DFT results

La4Zr4BiPb3 [I4mm]
functional: GGA-PBEsol
atomic volume: 28.6 A^3/atom

Pb2O3 [P21/c], +1% uniaxial strain along [100]
functional: r2SCAN+rVV10
atomic volume: 15.4 A^3/atom
lab value: unstrained Pb2O3 (P21/c): volume 15.28 Å³/atom (diffraction)

Pb3SnSe4 [R-3m], -1% biaxial strain parallel to (0001)
functional: GGA-PBEsol
atomic volume: 27.6 A^3/atom

Cd4Hg2Se4TeS [Cm]
functional: PET-MAD-S 1.6 (machine-learned potential)
atomic volume: 29.5 A^3/atom